Crystal; Symmetry; System; Theory; Remark; Result; measured
NbO; Pm-3m; +3% biaxial strain in the (110) plane, other dimensions held; r2SCAN; -; "density of states within about 0.2 eV of the Fermi level 0.364 states/eV per atom; energy relative to the unstrained cell 39.92 meV/atom; mean in-plane stress, positive in tension 15.89 GPa"; -
Sr2In2O5; C2/m; -; r2SCAN; -; "lowest optical phonon at the zone centre (negative if imaginary) 104.3 cm⁻¹; mean lattice thermal conductivity at 300 K 5.836 W/(m K); mean lattice thermal conductivity at 300 K with a single isotope of each element 5.842 W/(m K)"; -
Ti4NbCo intermetallic; P4/mmm; under +6.75% shear between [001] and [100]; PBEsol; -; lowest optical phonon at the zone centre (negative if imaginary) 85.18 cm⁻¹; -
Ta2W3C5 (tantalum tungsten carbide); Amm2; -; r2SCAN+D3(BJ); -; volume 10.7 Å³/atom; -
KCaP; P-62m; -; TASK; -; mean electron effective mass 0.35 m_e; -
SrSc2HfO6 (strontium scandium hafnium oxide); P-3m1; -; r2SCAN; -; lowest optical phonon at the zone centre (negative if imaginary) 62.60 cm⁻¹; -
HfZr3O; Pm-3m; -; PBEsol; -; "density of states within about 0.2 eV of the Fermi level 0.753 states/eV per atom; shear modulus (Hill average) 72.09 GPa; Young's modulus (Hill average) 184.7 GPa; elastic constant C11 218.7 GPa; elastic constant C12 101.8 GPa; elastic constant C44 82.91 GPa"; -
Rh3Cu2In intermetallic; P4/mmm; lattice fixed to that of Rh3Zn2In; rev-vdW-DF2; -; net magnetic moment 0.22 μB/atom; -
Cu3Mn intermetallic; R-3m; -; PET-OMat-S (machine-learned potential); not the ground state; lowest optical phonon at the zone centre (negative if imaginary) -36.78 cm⁻¹; -
BaCuInSn; R3m; on the lattice of BaPdInSn; r2SCAN; -; "density of states within about 0.2 eV of the Fermi level 0.449 states/eV per atom; mean Fermi velocity 3.926 10⁵ m/s; Drude plasma energy (mean over directions) 2.777 eV; Drude plasma energy (in the basal plane) 3.032 eV; Drude plasma energy (along c) 2.181 eV; resistivity times mean free path, ρλ (mean over directions) 34.88 10⁻¹⁶ Ω m²"; -
Mg3Sr intermetallic; Fm-3m; -; r2SCAN; -; volume 28.4 Å³/atom; -
BiIn2SbTe6; Pm; -; LDA; -; formation energy -0.22 eV/atom; -
Ra2ZrSnO6; Fm-3m; -1% biaxial strain in the (001) plane; PET-MAD-S 1.6 (machine-learned potential); -; "energy relative to the unstrained cell 3.005 meV/atom; mean in-plane stress, positive in tension -3.097 GPa"; -
Ir2RhCu intermetallic; I-4m2; lattice fixed to that of Ir2RhPt; PBEsol; -; "resistivity times mean free path, ρλ (in the basal plane) 5.548 10⁻¹⁶ Ω m²; resistivity times mean free path, ρλ (along c) 11.96 10⁻¹⁶ Ω m²"; -
PbSnSeS; Pmm2; +1% (100) biaxial strain; r2SCAN; -; lowest optical phonon at the zone centre (negative if imaginary) -124.0 cm⁻¹; -
PbSi7C2Ge6; Imm2; +1.6% uniaxial strain along [001]; r2SCAN+rVV10; -; density of states within about 0.4 eV of the Fermi level 0.195 states/eV per atom; -
HgV2O6; C2/m; -; MS2; doubtful; hole mass (harmonic mean over directions) 2.332 m_e; -
Ti4ZrRh; P4/mmm; -; r2SCAN; -; "density of states within about 0.2 eV of the Fermi level 0.882 states/eV per atom; Drude plasma energy (mean over directions) 3.772 eV; Drude plasma energy (in the basal plane) 4.254 eV; Drude plasma energy (along c) 2.547 eV; resistivity times mean free path, ρλ (mean over directions) 12.46 10⁻¹⁶ Ω m²; resistivity times mean free path, ρλ (in the basal plane) 9.833 10⁻¹⁶ Ω m²"; -
tin monoxide; P2_13; -; DSH; -; calculated band gap 3.01 eV; SnO (P4/nmm): band gap = 0.7 eV
MnHgCl2 (manganese mercury chloride); C2/m; (010) in-plane biaxial strain of +2.4%, no out-of-plane cell relaxation; PBEsol; -; "mean distance to the nearest neighbour 2.761 Å; shortest distance from Mn to its first shell of neighbours 2.491 Å; longest distance from Mn to its first shell of neighbours 2.522 Å"; -
FePdPt2 intermetallic; P4/mmm; uniaxially strained by +1.5% along [110], zero transverse strain; PBEsol; -; lowest optical phonon at the zone centre (negative if imaginary) 102.3 cm⁻¹; -
ScSbSe; I4/mmm; -; HISS; without LO-TO splitting; highest zone-center phonon frequency 236 cm-1; -
glaserite-type K3ScV2O8; -; -; BEEF-vdW; -; calculated band gap 3.03 eV; -
KIrSe2 (potassium iridium selenide); P-3m1; -; PBEsol0; -; volume 22.4 Å³/atom; -